| crystal | symmetry | case | method | remark | result | observed |
|---|---|---|---|---|---|---|
| (1 1 0)-oriented 3C-carborundum surface | F-43m, No. 216 | d_slab = 6.2 Å, hydrogen termination | HSE06+D3(BJ) | - | IP 5.8 eV | - |
| WNi | P4/mmm | (110) surface, 7.5 Å film | PBEsol | - | calculated bandgap 0.0 eV | - |
| (1 0 0)-oriented yttrium nickel borocarbide surface | I4/mmm, No. 139 | film thickness 7.1 Å | LDA | - | density of states within about 0.2 eV of the Fermi energy 0.482 states/eV per atom | - |
| ferruccite (NaBF4) | Cmcm | (001) surface, 10.3 Å film | HSE06@PBE | - | EA 1.1 eV | - |
| thorium triselenide | P2_1/m, No. 11 | - | r2SCAN+D3(BJ) | - | formation enthalpy -1.6 eV atom⁻¹ | - |
| scandium orthoaluminate | R3c, No. 161 | Hf replacing Sc (Hf(Sc)), sublattice concentration 1/8 | PBEsol | - | unit-cell edge length a 5.079 Å; unit-cell edge length c 13.18 Å; average nearest-neighbor distance at the 6-coordinate dopant site 2.103 Å; volume change per atom 0.690 % | - |
| yttrium orthotantalate | P2_1, No. 4 | - | PBE | - | minimum nearest-neighbour distance 1.956 Å | - |
| B3InP2As2 | P1, No. 1 | - | PBEsol | - | volumetric mass density 4.845 g cm⁻³; avg. NN distance rNN 2.073 Å; average distance between In and its 4 nearest neighbours 2.490 Å | - |
| stannous oxide | Pmn2_1, No. 31 | - | LDA | - | calculated lowest direct band-gap energy E_dir 1.892 eV | SnO (P4/nmm): smallest direct gap 2.27 eV |
| ordered Ta0.5Nb0.5P | Cm, No. 8 | - | AM05 | - | calculated HOMO-LUMO gap 0.000 eV | - |
| (1 0 0)-oriented Cd4ZnS2Se3 surface | Imm2, No. 44 | film thickness 4.2 Å | PET-OMAD-S (machine-learned potential) | - | surface energy 0.3 J m-2 | - |
| Cd2Zn6SeS5Te2 | Cmm2, No. 35 | - | HSE06@PBE | - | calculated bandgap 1.7 eV | - |
| (11-20)-oriented WC-type niobium mononitride surface | - | film thickness 4.4 Å | PBEsol | - | electron work function 3.9 eV | NbN (phase not stated): work function 3.92 eV |
| La2LuYO6 | Pm, No. 6 | - | PBEsol | - | formation enthalpy -3.5 eV atom⁻¹ | - |
| Ge2Bi3SbTe8 | Pm, No. 6 | atomically thin sheet, number of layers: 1 | rev-vdW-DF2 | - | IP 5.3 eV | - |
| NbWS4 | Pm, No. 6 | atomically thin sheet, number of layers: 1 | optB88-vdW | - | electron work function 6.1 eV | - |
| InGa2AlO6 | R3, No. 146 | neutral In vacancy (V(In)), vs. pure elements, 40 atoms/cell | PBEsol | doubtful | formation energy 8.0 eV | - |
| (11-20)-oriented hafnium monocarbide surface | P6_3mc, No. 186 | film thickness 9.4 Å | PBEsol | doubtful | electron work function 3.2 eV | HfC (Fm-3m): work function 3.47 eV (298 K) |
| MgCdCo4O8 | F-43m, No. 216 | - | PET-OMat-S (machine-learned potential) | - | volume 10 Å^3/atom | - |
| copper indium selenide | P-4m2, No. 115 | neutral He interstitial (He(i)), vs. pure elements, 32 atoms/cell | LDA | doubtful: it includes the strain energy of another functional's geometry | formation energy 0.4 eV | - |
| SnSi13 | R3 | neutral Xe interstitial, 42-atom cell, Si-rich | SevenNet-l3i5 (machine-learned potential) | - | formation energy 6.5 eV | - |
| molybdenum monocarbide | - | (11-20)-oriented film, ca. 7 Å thick, outermost carbon exchanged for germanium | r²SCAN | - | density of states within about 0.2 eV of the Fermi energy 0.608 states/eV per atom | - |
| Li3In2 | R-3m, No. 166 | - | PBE | - | volume 19 Å^3/atom | volume 19.18 Å³/atom (diffraction) |
| ferrosoferric oxide | F-43m, No. 216 | Al replacing Fe (Al(Fe)) (site 1 of 3), sublattice concentration 1/12 | PBEsol | - | unit-cell edge length a 8.308 Å; average nearest-neighbor distance at the 6-coordinate dopant site 1.923 Å; volume change per atom -0.459 % | - |